DFT results

Gd<sub>3</sub>Ga<sub>5</sub>O<sub>12</sub> garnet, interstitial sulfur (S<sub>i</sub>) by r²SCAN -> binding energy of a single interstitial S atom -4.35 eV, excess volume of the cell with one added S atom over the pristine cell 21.8 Å³, net spin moment change of the simulation cell after inserting one sulfur atom 0.00 μ_B
rock salt magnesium sulfide (space group Fm-3m) by a hybrid's calculation of manganese's light (HSE06 ΔSCF on r²SCAN+U's structure, scaled to measurement) -> E<sub>em</sub>(Mn²⁺) 1.878 eV
Ru<sub>2</sub>MgSb (space group Fm-3m) by GGA-PBEsol -> density ρ 9.56 g/cm^3, decomposition energy (negative if stable) 40 meV atom⁻¹, total density of states (TDOS) at E<sub>F</sub> 0.47 per eV per atom
Zn<sub>3</sub>NiZrMg (space group R3m) by r²SCAN -> E<sub>form</sub> -0.25 eV per atom